Compound & Space group & Method & Result & measured \\
\hline
CsCl-type LaAg & #221 & RPBE & lattice parameter along the a axis 3.883 Å & a = 3.79 Å (CsCl type) \\
SmPd₂Al₃ & #191 & AM05 & lattice parameter along the a axis 5.374 Å; c lattice constant 4.199 Å & a = 5.397, c = 4.199 Å (single crystal, 20 K, single-crystal neutron diffraction) \\